Simulation summary

Q: What does PET-OMAD-S (machine-learned potential) give for PbGe₃Si₆ (space group Imm2)?
A: The volume is 22.4 Å³/atom.

Task: estimate the PBEsol result for In₄PNSb₂ (space group Amm2).
Answer: volume 26.6 Å³/atom

Task: estimate the MACE-MPA-0 (machine-learned potential) result for B₄NP₂As (space group Cm).
Answer: volume 10.8 Å³/atom

Task: estimate the r²SCAN result for the niobium arsenide NbAs₂ (space group C2/m) (+1.5% biaxial strain in the (100) plane).
Answer: volume 18.6 Å³/atom
Experimentally, unstrained NbAs2 (C2/m) has a volume of 18.01 Å³/atom (295 K, diffraction).

Q: What does r²SCAN give for Cd₃Sn₃Se₂Te₄ (space group C2/m)?
A: The volume is 28.6 Å³/atom.

Q: What does PET-OMAD-S+D3(BJ) (machine-learned potential) give for the hafnium oxide HfO₂ (space group Pca2₁) (at 2.5 GPa)?
A: The volume is 10.6 Å³/atom.
Experimentally, HfO2 (P21/c) at ambient pressure has a volume of 11.53 Å³/atom (diffraction).

Q: What does PET-OMAD-S (machine-learned potential) give for the rubidium rhodium sulfide RbRhS₂ (space group P3̄m1)?
A: The volume is 20.8 Å³/atom.

Task: estimate the HSE06 result for the Cd-La compound CdLa₂ (space group Cmcm).
Answer: volume 33.6 Å³/atom

Task: estimate the r²SCAN result for Ac₂Lu₂Te₅S (space group Cm).
Answer: volume 33.0 Å³/atom

Task: estimate the SevenNet-l3i5 (machine-learned potential) result for thortveitite-type Zn₂P₂O₇.
Answer: volume 11.2 Å³/atom
In experiments on Zn2P2O7 (C2/c), the volume is 11.02 Å³/atom (350 K, diffraction).

Task: estimate the BEEF-vdW result for Tl2HfZrS4Cl2 (space group Pm).
Answer: volume 27.9 Å³/atom

Q: What does PET-MAD-S 1.6 (machine-learned potential) give for the barium lutetium arsenide BaLu₂As₂ (space group I4/mmm)?
A: The volume is 28.8 Å³/atom.

Q: What does r²SCAN+SOC give for the Ti-Zn compound TiZn₂ (space group P6̄2m)?
A: The volume is 14.8 Å³/atom.
Measurements on TiZn2 (P63/mmc) find a volume of 15.19 Å³/atom (diffraction).

Task: estimate the LAK result for fluorite-type CoSi₂ (space group Fm3̄m).
Answer: volume 12.7 Å³/atom
In experiments on it, the volume is 12.87 Å³/atom (diffraction).

Q: What does PBEsol give for HfMoSi₂C₄ (space group P3m1) (+1% biaxial strain in the (0001) plane)?
A: The volume is 12.4 Å³/atom.

Q: What does PBEsol give for NaSr₂InI₂Br₄ (space group P1)?
A: The volume is 38.0 Å³/atom.

Task: estimate the PET-OMAD-S (machine-learned potential) result for Li₂GeSe₃ (space group Imm2).
Answer: volume 23.1 Å³/atom

Q: What does rVV10 give for SnSb₄Se₇ (space group P3̄m1)?
A: The volume is 28.2 Å³/atom.

Q: What does PBEsol give for the cesium silver carbide CsAgC₂ (space group P4/mmm)?
A: The volume is 29.5 Å³/atom.

Q: What does HISS give for ScSi2 (space group P21/m)?
A: The volume is 16.6 Å³/atom.
When ScSi2 (P6/mmm) is measured, the volume is 15.02 Å³/atom (diffraction).

Task: estimate the HSE06 result for V₄AuSiC₂ (space group P6̄m2).
Answer: volume 11.7 Å³/atom

Q: What does r²SCAN+rVV10 give for the sodium zinc tin telluride Na₂ZnSnTe₄ (space group I4̄)?
A: The volume is 34.7 Å³/atom.

Q: What does PBEsol give for the magnesium zinc fluoride MgZn₂F₆ (space group P3̄1m) (at 12 GPa)?
A: The volume is 10.1 Å³/atom.

Q: What does HSE06 give for LaLuSbTe (space group R3m)?
A: The volume is 31.0 Å³/atom.

Task: estimate the LDA result for the sodium lithium silver iodide NaLi₂AgI₄ (space group I4̄2m).
Answer: volume 33.2 Å³/atom

Task: estimate the r²SCAN result for Rh₆AsP₃ (space group Fmm2).
Answer: volume 14.2 Å³/atom

Task: estimate the AM05 result for the barium copper oxide BaCu₂O₄ (space group I4₁/a).
Answer: volume 13.3 Å³/atom

Q: What does PBEsol give for the Nb-Os-Rh compound NbOsRh₂ (space group C2/m)?
A: The volume is 14.4 Å³/atom.

Task: estimate the PBEsol result for Ta₂WCB₂ (space group Amm2).
Answer: volume 11.7 Å³/atom

Task: estimate the MS-B86bl result for the Ti-Cu compound TiCu₇ (space group Fm3̄m).
Answer: volume 12.2 Å³/atom

Task: estimate the GFN1-xTB (tight binding) result for WC-type ZrSe (space group P-6m2).
Answer: volume 22.1 Å³/atom

Task: estimate the r²SCAN result for the Cd-In-Ga compound Cd₃InGa₈ (space group P4̄m2).
Answer: volume 20.6 Å³/atom